Computed values

At the DFT-PBEsol level, Zr2Co2Li (#71) (-2% uniaxial deformation along [010]) shows a volume of 15.1 A^3/atom. At the DFT-PBEsol level, Ni3In2Se2 (#166) (+1% uniaxial deformation along [1-100]) shows a volume of 16.7 A^3/atom. At the DFT-HSE06 level, HfGa2F8 (#12) shows a volume of 14.4 A^3/atom. At the MS0 level, In7P4As3 (R3m) (R3m order with 14% unlike pairs) shows a volume of 27.1 A^3/atom. According to DFT-HSE06, B2PSb (I-42d) has a volume of 14.3 A^3/atom. According to DFT-HSE06, RuGa2 (#70) (+1% (001) biaxial strain) has a volume of 14.2 A^3/atom. At the DFT-PBEsol level, iron antimonate (#109) shows a volume of 10.8 A^3/atom. At the DFT-r2SCAN level, luzonite Cu3AsS4 (at 6 gigapascals) shows a volume of 17.0 A^3/atom. As measured, Cu3AsS4 (Pmn21) at ambient pressure has a volume of 18.27 Å³/atom (diffraction).